At the DFT (PBEsol) level, trigonal InGaAlP3 (P3m1) (biaxial ε∥ = +2%, (0001) plane) shows a lowest optical-branch frequency at the BZ center (negative for an imaginary mode) of 57.54 cm⁻¹. According to DFT (PBE), triclinic Li2BiAsF12 (P-1) has an average electron effective mass of 2.02 m₀. According to DFT (PBE), trigonal AgInAu2Sn (P3m1) has a lattice parameter a of 4.616 Å, a lattice constant c of 6.120 Å, a crystallographic density Dx of 10.81 g cm⁻³, an average nearest-neighbor distance of 2.813 Å, a shortest center-to-vertex distance in the Au coordination polyhedron of 2.780 Å and a longest Au bond length in the first coordination shell of 3.481 Å. At the PBE+D3(BJ) level, W3MoSe6Te2 (Pmm2) shows a lowest optical-branch frequency at the BZ center (negative for an imaginary mode) of 27.24 cm⁻¹. According to EAM (force field), orthorhombic Fe2CoPdNi4 (Pmmm) (uniaxial strain ∥ [010]: -1.5%) has a volume of 11.7 Å3/atom. According to SevenNet-l3i5 (machine-learned potential), orthorhombic Ag3Cu3Sn2 (Pmm2) has a lowest optical-branch frequency at the BZ center (negative for an imaginary mode) of 38.83 cm⁻¹. In the lab, Ni2CuSn (Fm-3m) shows a volume of 13.05 Å³/atom (diffraction). According to DFT (PBE), L21 Ni2CuSn has a volume of 13.5 Å3/atom. At the optB86b-vdW level, monoclinic Th2MnN3 (C2/m) shows a magnetic moment of 0.00 μ_B/atom.